First-principles data

| compound | symmetry | case | functional | remark | result | experimental value |
|---|---|---|---|---|---|---|
| FeAl | Imma | +3% biaxial strain in the (001) plane | DFT (LDA) | - | total magnetic moment per atom 0.92 μB per atom | - |
| LaAg3Al2 | P6/mmm | - | DFT-r2SCAN | - | lattice constant a 5.742 Å; length of lattice vector c 4.252 Å; crystal density 7.065 g/cm3; average nearest-neighbor distance 2.799 Å | a = 5.565, c = 4.521 Å (diffraction) |
| TiAl3-type TaNi3 | - | +2.4% biaxial strain in the (100) plane | DFT-HSE06 | - | D(E) averaged from about 0.2 eV below to about 0.2 eV above E_F 0.258 states/eV per atom; average electron speed at the Fermi level 6.324 10⁵ m/s; energy difference ΔE with respect to the unstrained lattice 11.93 meV/atom; average of the two in-plane principal stresses (tension taken as positive) 6.217 GPa | - |
| GaAlAs2 | P3m1 | +0.5% biaxial strain in the (0001) plane | DFT-r2SCAN | - | volume per atom 23.0 Å³ per atom | - |
| NaLiBF5 | C2/c | - | r2SCAN+D3(BJ) | - | average high-frequency dielectric constant 1.770; orientationally averaged refractive index in the long-wavelength limit 1.330 | - |
| Li2ZnSnTe4 | I-42m | - | DFT-PBEsol | - | single-crystal elastic constant C13 21.84 GPa; single-crystal elastic constant C33 36.56 GPa; single-crystal elastic constant C44 10.39 GPa; VRH Poisson's ratio 0.334; aggregate compressional wave velocity V_P 3.006 km s⁻¹; speed of sound (shear waves, polycrystal) 1.500 km s⁻¹ | - |
| Sr2Mg2SeS3 | Pmm2 | - | WC | - | hole conductivity effective mass (directional harmonic mean) 0.552 mₑ | - |
| Hf7Ir | I4/mmm | - | SG4 | - | volume per atom 20.0 Å³ per atom | - |
| Cs2NaCdF6 | Fm-3m | +3.6% biaxial strain in the (001) plane | DFT-HSE06 | - | D(E) averaged from about 0.2 eV below to about 0.2 eV above E_F 0.530 states/eV per atom; energy difference ΔE with respect to the unstrained lattice 2.681 meV/atom; average of the two in-plane principal stresses (tension taken as positive) 1.619 GPa | - |
| Ir3RhP4S4 | R3 | - | DFT-HSE06 | - | crystal density 8.643 g/cm3; average nearest-neighbor distance 2.217 Å; lattice constant a 7.970 Å; length of lattice vector c 9.763 Å; average distance d_avg from Ir to the 6 nearest atoms 2.365 Å; average distance d_avg from Rh to the 6 nearest atoms 2.368 Å | - |
| NbMo2Ru | Ama2 | - | DFT-HSE06 | - | volume per atom 15.6 Å³ per atom | - |
| NiCu2Al4 | I4/mmm | - | MACE-MPA-0 (machine-learned potential) | - | volume per atom 14.2 Å³ per atom | - |
| GeO2 | Ima2 | -1% uniaxial strain along [100] | r2SCAN+SOC | - | calculated band gap E_g 4.46 eV | unstrained GeO2 (amorphous): optical gap 5.6 eV (absorption edge, fused glass) |
| AlBN2 | Cm | +0.5% biaxial strain in the (010) plane | SCAN+rVV10 | - | energy difference ΔE with respect to the unstrained lattice 0.615 meV/atom; average of the two in-plane principal stresses (tension taken as positive) 2.675 GPa | - |
| Na3Mg2BiO6 | C2/m | - | MACE-MPA-0 (machine-learned potential) | without LO-TO splitting | highest-frequency Γ mode without LO–TO splitting 549 cm-1 | - |
| YNi2Si2 | I4/mmm | +1% biaxial strain in the (110) plane | DFT-PBEsol | without LO-TO splitting | highest-frequency Γ mode without LO–TO splitting 385 cm-1 | - |